First-principles data

trigonal AgCu (P3m1), (11-20) face, 4.1 Å film
functional: LDA
remark: doubtful
work function φ: 4.8 eV

cubic AuCdSb (F-43m), (110) face, 4.7 Å film
functional: PBE
surface energy per unit area: 0.4 J m⁻²

MgO2 (R-3m)
functional: r²SCAN
calculated band gap: 3.1 eV
expt.: MgO2 (Pa-3): optical gap = 4.41 eV (nanostructure, UV-Vis absorption)

rhombohedral Pb2SSe (R-3m), (11-20) face, 8.5 Å film
functional: r²SCAN
CBM depth below vacuum: 3.3 eV